{"compound": "Al10TiW", "space_group": "P312", "system": "uniaxially strained by -2% along [0001]", "method": "DFT (PBEsol)", "E_strain [meV per atom]": 4.216, "uniaxial stress (tension positive) [GPa]": -4.000}
{"compound": "Na2O (sodium oxide)", "space_group": "Fm-3m", "system": "+1.5% shear, axes [001] and [110]", "method": "DFT-LDA", "average electron effective mass [m₀]": 0.33}
{"compound": "Ga2AlPAs2", "space_group": "Pm", "method": "DFT (PBEsol)", "minimum first-shell coordination distance d_min of Al [Å]": 2.400, "maximum distance from Al to its first-shell neighbors [Å]": 2.457}
{"compound": "TaLaBa2O6", "space_group": "R-3", "method": "vdW-DF-C09", "calculated band gap [eV]": 3.61}
{"compound": "TiO2(B)", "space_group": "C2/m", "method": "r2SCAN meta-GGA", "GH [GPa]": 67.58, "polycrystalline Young's modulus (Hill) [GPa]": 182.2, "VRH Poisson's ratio": 0.348, "polycrystalline P-wave velocity [km s⁻¹]": 8.833, "vt (polycrystal) [km s⁻¹]": 4.264, "measured": "TiO2 (P42/mnm): shear modulus 111.6 GPa (Hill average of measured elastic constants); TiO2 (phase not stated): Young's modulus 283 GPa (298 K, isotropic average from single-crystal elastic constants), longitudinal speed of sound 9.15 km/s (298 K); TiO2 (rutile, P42/mnm): Poisson's ratio 0.27 (isotropic average), transverse speed of sound 5.14 km/s (polycrystal)"}
{"compound": "SrCaTi2O6", "space_group": "Cmcm", "method": "revPBE", "calculated band gap [eV]": 2.08}
{"compound": "AgLaOTe", "space_group": "P3m1", "method": "MACE-MPA-0 (machine-learned potential)", "E_form [eV/atom]": -1.57}
{"compound": "beta-tin germanium", "method": "DFT (PBEsol)", "wavenumber of the lowest-lying optical phonon at the Brillouin zone centre (negative if imaginary) [cm⁻¹]": 74.58}
{"compound": "orthorhombic stannous fluoride", "method": "GLLB-SC", "calculated direct band gap [eV]": 5.786}
{"compound": "MoWO6", "space_group": "P4/mmm", "system": "+1.5% biaxial strain in the (001) plane", "method": "DFT (PBEsol)", "remark": "doubtful: the gap is so narrow that the bands may be crossed or inverted", "calculated direct band gap [eV]": 0.145}
{"compound": "Y2Ti2O5S2", "space_group": "I4/mmm", "system": "at 4 GPa", "method": "DFT (PBEsol)", "cell parameter a [Å]": 3.727, "c [Å]": 22.45, "theoretical density [g/cm³]": 4.447, "mean nearest-neighbour (NN) spacing [Å]": 2.127, "minimum first-shell coordination distance d_min of O [Å]": 1.789, "maximum distance from O to its first-shell neighbors [Å]": 1.922, "measured": "Y2Ti2O5S2 (I4/mmm) at ambient pressure: a = 3.77, c = 22.806 Å (powder diffraction)"}
{"compound": "VTiHf2O8", "space_group": "Cm", "method": "r2SCAN+rVV10", "remark": "doubtful: it includes the strain energy of another functional's geometry", "E_form [eV/atom]": -3.42}
{"compound": "Pb3Zn2SeTe4", "space_group": "C2/m", "method": "mBJ", "harmonic average of the effective mass of holes over crystal directions [m₀]": 0.559}
{"compound": "ordered GaP0.5As0.5", "space_group": "P3m1", "method": "HSEsol", "calculated direct band gap [eV]": 1.851, "measured": "GaP0.5As0.5 (alloy, F-43m): smallest direct gap 2.04 eV (polycrystal, 1e+17 carriers per cm³, 300 K, electroreflectance)"}
{"compound": "TiMoN2", "space_group": "P3m1", "system": "-3% biaxial strain in the (0001) plane, other dimensions held", "method": "DFT (PBE)", "magnetization M [Bohr magnetons per atom]": 0.03}
{"compound": "Ga2AsBi", "space_group": "P3m1", "method": "DFT (PBEsol)", "C44 [GPa]": 22.49, "VRH Poisson's ratio": 0.288, "polycrystalline P-wave velocity [km s⁻¹]": 3.670, "vt (polycrystal) [km s⁻¹]": 2.002, "Debye temperature from elastic wave velocities [K]": 221.2}
{"compound": "Sb2S3 (antimony sulfide)", "system": "isolated sheet", "method": "HSE06@PBE", "ionization potential (IP) [eV]": 6.12}
{"compound": "ordered GeSe0.4Te0.6", "space_group": "R-3m", "system": "under 1.5 GPa pressure", "method": "TPSS", "mean atomic volume [Å³ per atom]": 24.5}
{"compound": "NiRuGeSi", "space_group": "Pmn2_1", "method": "DFT-LDA", "remark": "doubtful", "mean density of states in a window of roughly ±0.2 eV centred on EF [states/eV per atom]": 0.116}
{"compound": "Ag3AuI4", "space_group": "P3m1", "system": "-0.5% biaxial strain in the (0001) plane", "method": "PBE0@PBE", "calculated band gap [eV]": 2.57}
{"compound": "ordered Hf0.5Ti0.5O2", "space_group": "I-4m2", "system": "(001) in-plane biaxial strain of +2.4%, no out-of-plane cell relaxation", "method": "DFT (PBEsol)", "average electron effective mass [m₀]": 0.79}
{"compound": "MoNbN2", "space_group": "Imm2", "system": "(001) in-plane biaxial strain of +3%", "method": "r2SCAN meta-GGA", "maximum distance from Mo to its first-shell neighbors [Å]": 2.265, "relative change in the (001) interplanar spacing [%]": -1.732}
{"compound": "NbVCN", "space_group": "P-6m2", "method": "r2SCAN meta-GGA", "mean density of states in a window of roughly ±0.2 eV centred on EF [states/eV per atom]": 0.513, "mean Fermi velocity ⟨vF⟩ [10⁵ m/s]": 4.711}
{"compound": "B2 nickel monoaluminide", "space_group": "Pm-3m", "system": "(111) in-plane biaxial strain of -1.5%", "method": "DFT-LDA", "mean atomic volume [Å³ per atom]": 11.0, "measured": "unstrained NiAl (Pm-3m): volume 11.96 Å³/atom (diffraction)"}